DFT results

1. SnGeS2 (space group Pmc21), sheet, 2 layers: rev-vdW-DF2 (remark: doubtful) ionization energy 4.49 eV
2. arsenolamprite (arsenic), atomically thin sheet, 3-layer-thick film: LDA cleavage energy 0.50 J/m2
3. BiSb3Se2Te4 (space group Cm), sheet, 2 layers: MACE-MPA-0+D3(BJ) (machine-learned potential) cleavage energy 0.44 J/m2
4. NaI, (110) film, about 11 Å thick, with Li for the outermost Na: HSE06@PBE ionization energy 6.57 eV
5. orthorhombic FeWCoNi (space group Cmme): PBE net magnetic moment 0.51 μB/atom
6. tetragonal NbWAl$_6$ (space group P4/mmm), Zn$_{Al}$ center (next to 8 Al and 4 W), x_Zn = 8.33%: LDA+SOC density of states within about 0.4 eV of the Fermi level 0.347 states/eV per atom
7. CaGa$_2$, film with its surfaces parallel to the (10$\bar{1}$0) planes, approximately 8 Å thick, with Al on the outermost Ga sites: PBEsol+D3(BJ) calculated band gap 0.00 eV
8. tetragonal ScAlN$_2$ (space group P4/mmm), Vac$_{Sc}^{0}$ center, 32-atom simulation cell: LAK (remark: doubtful: the moment doesn't fit the electron count, so bands are partly filled on this k-mesh) net spin moment of the cell 0.755 μB, largest spin moment on one atom 0.242 μB
9. rhombohedral Zr$_2$Ta$_3$ (space group R$\bar{3}$m), (0001) surface, 9.8 Å thick: RPBE (remark: doubtful: it includes the strain energy of another functional's geometry) surface energy 1.63 J/m2
10. FeSi-type AuBe, (001) surface, 4.7 Å thick: PBEsol surface energy 1.23 J/m2
11. trigonal Mo$_4$S$_3$Se$_5$ (space group P3m1), Sc$_{Mo}$ center (site 2 of 4), sublattice concentration 1/12: r2SCAN+D3(BJ) lattice constant a 3.291 Å, lattice constant c 25.30 Å, mean distance from the doped site to its 6 nearest neighbours 2.585 Å, change in volume per atom 1.561 %
12. Y$_2$Si$_3$N$_4$O$_3$ melilite: revPBE (remark: doubtful: it includes the strain energy of another functional's geometry) formation energy -1.93 eV/atom
13. monoclinic NbMo$_2$S$_3$Se$_3$ (space group Cm), atomically thin sheet, layer number N = 1: PBE+D3(BJ) (remark: doubtful) work function 5.42 eV
14. In4GaPAs4 (space group I-4m2): HSE06 calculated band gap 0.74 eV
15. zinc blende gallium arsenide, (110) surface, 16.0 Å thick: PBEsol electron affinity 4.09 eV; vs experimental value: electron affinity = 4.07 eV (single crystal, (110) face, photoelectric threshold minus gap)
16. AgPb (space group Pm-3m): LDA density of states within about 0.2 eV of the Fermi level 0.382 states/eV per atom, mean Fermi velocity 10.60 10⁵ m/s
17. rhombohedral MgZn$_5$O$_6$ (space group R3): MACE-MPA-0+D3(BJ) (machine-learned potential) elastic constant C44 35.56 GPa, Poisson's ratio (Hill average) 0.369
18. magnesium iodide, Zn$_{Mg}$ center in a sheet, sublattice concentration 1/12: HSE06+D3(BJ) ionization energy 7.12 eV
19. trigonal AlGaN$_2$ (space group P3m1), (11$\bar{2}$0) surface, 9.5 Å thick: PBE surface energy 1.90 J/m2
20. tetragonal LiBGeO$_4$ (space group I$\bar{4}$), (100) surface, 9.1 Å thick: PBE ionization energy 7.16 eV
21. cubic SnGe$_5$N$_8$ (space group F$\bar{4}$3m): PBE lattice constant a 8.466 Å
22. H2CdO2 (space group P-3m1): vdW-DF-C09 calculated band gap 1.52 eV; vs experimental value: H2CdO2 (P-3m1): band gap = 4.45 eV (nanostructure, 40 nm, optical absorption)
23. orthorhombic IrCu$_5$Al$_6$ (space group Pmmm), Au$_{Cu}$ center (next to 8 Al, 5 Cu and 1 Ir), sublattice concentration 1/10: PBEsol substitution energy -0.07 eV
24. SnSiO4 (space group Cmmm): PBE calculated smallest direct gap 1.886 eV
25. Bi4Sb2Te3S6, sheet: PET-OMAD-S (machine-learned potential) formation energy -0.25 eV/atom
26. orthorhombic Al$_8$As$_7$Bi (space group Pmm2), Ga$_{Al}$ center (site 4 of 6), sublattice concentration 1/16: HSE06@PBE calculated widest gap near the Fermi level 1.172 eV, calculated gap between filled and empty levels 1.172 eV
27. Fe$_3$Co, film with its surfaces parallel to the (010) planes, roughly 8 Å in thickness, a {110} face of the cubic parent, outermost cobalt substituted with palladium: rVV10 density of states within about 0.2 eV of the Fermi level 1.005 states/eV per atom, spin polarisation near the Fermi level -36.74 %, largest spin moment on one atom 2.720 μB
28. strontium disilicide, film with its surfaces parallel to the (11$\bar{2}$0) planes, approximately 10 Å thick, with Ba on the outermost Sr sites: PBE (remark: doubtful) density of states within about 0.2 eV of the Fermi level 0.262 states/eV per atom
29. rhombohedral yttrium orthoaluminate (space group R$\bar{3}$c), (11$\bar{2}$0) surface, 5.3 Å thick: PBEsol ionization energy 6.39 eV
30. Ti5Si3C (space group P63/mcm), V substituting for Ti (8-fold site), 1 in 20: PBEsol lattice constant a 7.398 Å, lattice constant c 5.088 Å, mean distance from the doped site to its 8 nearest neighbours 2.532 Å, change in volume per atom -0.805 %
31. monoclinic SnGeSSe$_3$ (space group Cm): revPBE+D3(BJ) (remark: doubtful: it includes the strain energy of another functional's geometry) formation energy -0.34 eV/atom
32. monoclinic Cu$_3$In$_2$AlO$_6$ (space group C2/m): MACE-MPA-0 (machine-learned potential) (remark: without LO-TO splitting) highest zone-center phonon frequency 680 cm-1